Simulation summary

## MgCu2Cd (Fm-3m)
HSE06 results
formation energy: -0.09 eV/atom

## Gd$_{3}$MgO (Pm$\bar{3}$m)
HSE06 results
remark: not the ground state
bulk modulus: 65 GPa

## rutile IrO$_{2}$, ε_[100] = -2%, uniaxial
OFR2 results
volume: 10.7 Å³/atom
experiment: unstrained IrO2 (P42/mnm): volume 10.68 Å³/atom (diffraction)

## Ca2MgCdO4 (Cmmm)
PBEsol results
transverse speed of sound in a polycrystal: 4.065 km/s
elastic Debye temperature: 581.0 K

## Ca$_{2}$SiO$_{4}$ (C2/c)
r²SCAN results
density: 3.030 g/cm³
mean distance to the nearest neighbour: 1.827 Å
lattice constant a: 5.763 Å
lattice constant b: 10.99 Å
lattice constant c: 6.563 Å
β of the conventional cell: 114.7 °
experiment: Ca2SiO4 (larnite (β), P21/c): density 3.28 g/cm³ (measured specific gravity)

## Ag$_{2}$Hf (P4/nmm)
PBEsol results
elastic constant C44: 70.28 GPa
Poisson's ratio (Hill average): 0.349
longitudinal speed of sound in a polycrystal: 3.812 km/s
transverse speed of sound in a polycrystal: 1.835 km/s
elastic Debye temperature: 232.9 K

## La$_{2}$SrTe$_{2}$F$_{4}$ (I4/mmm)
PBEsol results
calculated smallest direct gap: 0.600 eV

## tetragonal VLaO$_{4}$ (I4$_{1}$/amd)
PBEsol results
volume: 14.9 Å³/atom
experiment: VLaO4 (P21/c): volume 13.91 Å³/atom (diffraction)

## SnAg$_{2}$MgS$_{4}$ (P$\bar{4}$2m)
PET-OMAD-S (machine-learned potential) results
lowest optical phonon at the zone centre (negative if imaginary): 34.63 cm⁻¹
mean lattice thermal conductivity at 300 K: 1.596 W/(m K)
lattice thermal conductivity across the c axis at 300 K: 1.680 W/(m K)
lattice thermal conductivity along the c axis at 300 K: 1.428 W/(m K)
mean lattice thermal conductivity at 300 K with a single isotope of each element: 1.605 W/(m K)

## Au$_{2}$AgNa$_{3}$C$_{6}$ (C2/m)
PBEsol results
remark: doubtful
mean electronic relative permittivity: 4.846
long-wavelength refractive index (mean over directions): 2.201

## orthorhombic TaLaO$_{4}$, under biaxial strain of -3% in the (100) plane
HSE06 results
calculated smallest direct gap: 4.733 eV
energy relative to the unstrained cell: 18.07 meV/atom
mean in-plane stress, positive in tension: -7.298 GPa

## Sc2ZnIn (P4/mmm), +2.25% shear strain between [100] and [001]
SevenNet-l3i5 (machine-learned potential) results
lowest optical phonon at the zone centre (negative if imaginary): 78.52 cm⁻¹

## HgZnSSe (R3m)
PET-MAD-S 1.6 (machine-learned potential) results
formation energy: -0.57 eV/atom

## NiMn$_{3}$ (Pm$\bar{3}$m)
PBEsol results
remark: doubtful
lowest optical phonon at the zone centre (negative if imaginary): 54.21 cm⁻¹

## Ta$_{3}$W (Cmmm)
HSE06 results
volume: 17.4 Å³/atom

## Pb2SnS3 (Immm), +1.5% biaxial strain in the (010) plane
SCAN results
volume: 26.4 Å³/atom

## TaLi$_{3}$Se$_{4}$ (P$\bar{4}$3m)
r²SCAN results
formation energy: -1.20 eV/atom

## PtCsRbC$_{2}$ (P3m1)
r²SCAN results
volume: 28.0 Å³/atom

## BiCu$_{2}$KCl$_{6}$ (R$\bar{3}$)
PBEsol results
elastic constant C44: 4.54 GPa
Poisson's ratio (Hill average): 0.381
longitudinal speed of sound in a polycrystal: 2.532 km/s
transverse speed of sound in a polycrystal: 1.112 km/s
elastic Debye temperature: 122.2 K

## HgTl2SnI4 (C2/m)
MACE-MPA-0 (machine-learned potential) results
shear modulus (Hill average): 5.03 GPa
Young's modulus (Hill average): 12.82 GPa
Poisson's ratio (Hill average): 0.274
longitudinal speed of sound in a polycrystal: 1.642 km/s
transverse speed of sound in a polycrystal: 0.916 km/s
elastic Debye temperature: 86.81 K

## In3AlN3Sb (R3m)
MACE-MPA-0 (machine-learned potential) results
remark: doubtful: the cell is unstable against strain in DFT
elastic constant C44: 10.67 GPa
Poisson's ratio (Hill average): 0.326
longitudinal speed of sound in a polycrystal: 3.847 km/s
transverse speed of sound in a polycrystal: 1.953 km/s
elastic Debye temperature: 240.5 K

## Ga$_{4}$BP$_{4}$Sb (R3m), under an applied pressure of 3 GPa
HSE12 results
calculated band gap: 0.00 eV

## MgScRh (I4mm)
r²SCAN results
resistivity times mean free path, ρλ (mean over directions): 68.33 10⁻¹⁶ Ω m²

## Cu$_{3}$CsSe$_{2}$ (P$\bar{3}$m1)
PBEsol results
static dielectric constant: 7.5